Hf3TiSSe7 (P3m1, trigonal), neutral point defect Vac_Se (site 2 of 7), 36-atom cell, from the pure elements by rVV10 => formation energy 3.44 eV
(110) Fe2CoPt2Ni surface (P4mm, tetragonal), 7.5 Å film by r2SCAN (remark: doubtful) => spin polarisation near the Fermi level -67.52 %
Mg3Pd4Sb (R-3m, rhombohedral), neutral point defect Vac_Mg (14-fold site), 32-atom cell, from the pure elements by r2SCAN+D3(BJ)-ATM => formation energy 2.11 eV
(100) PdGaAl surface (I4mm, tetragonal), 10.0 Å film by HISS => work function 4.46 eV
(11-20) ZnHfN2 surface (R-3m, rhombohedral), 5.0 Å film by vdW-DF3-opt1 (remark: doubtful: it includes the strain energy of another functional's geometry) => surface energy 1.73 J/m²
(100) Fe4Ni5 surface (I4/mmm, tetragonal), 7.5 Å film by HISS => work function 3.97 eV
(10-10) Sc2Rh3Ga surface (P-3m1, trigonal), 3.8 Å film by r2SCAN => density of states within about 0.2 eV of the Fermi level 0.433 states/eV per atom
MnBe5Te6 (Cm, monoclinic) by HSE06 => shear modulus (Hill average) 33.64 GPa, Young's modulus (Hill average) 84.10 GPa, largest spin moment on one atom 4.565 μB, energy of mixing from BeTe and MnTe in the F-43m structure 30.23 meV/atom, Poisson's ratio (Hill average) 0.250, longitudinal speed of sound in a polycrystal 4.485 km/s
CrAlSe3 (P21/m), sheet, 1 layer by LDA => ionization potential 5.81 eV
BaLaBi (I4/mmm, tetragonal) by MACE-MPA-0 (machine-learned potential) => elastic constant C44 13.25 GPa, Poisson's ratio (Hill average) 0.260, longitudinal speed of sound in a polycrystal 2.629 km/s, transverse speed of sound in a polycrystal 1.498 km/s, elastic Debye temperature 145.1 K
Cu2ZnSnS4 (I-4), Ni substituting for Sn, 1 in 5 by PBEsol (remark: doubtful: the moment doesn't fit the electron count, so bands are partly filled on this k-mesh) => net spin moment of the cell 1.712 μB, largest spin moment on one atom 0.853 μB
Na3Sn2F6Cl (R-3c, rhombohedral) by r2SCAN => lattice constant a 5.725 Å, lattice constant c 42.96 Å [expt.: a = 5.741, c = 43.503 Å (296 K, X-ray diffraction)]
Li2MnTeO6 (R3) by PBEsol+DMFT => largest lasting moment of a d shell in the paramagnet 2.955 μB, largest instantaneous moment of a d shell 3.154 μB
WCo2Al (P4/mmm), (110) surface, 3.8 Å film by PBEsol+DMFT => largest lasting moment of a d shell in the paramagnet 0.347 μB, largest instantaneous moment of a d shell 1.463 μB, mass enhancement of the quasiparticles 1.433
SnSi5N8 (Pm, monoclinic) by r2SCAN => lattice constant a 7.716 Å, lattice constant b 2.985 Å, lattice constant c 7.855 Å
ZrTiS4 (P-1) by HSE06+D3 => volume 21.3 Å³ per atom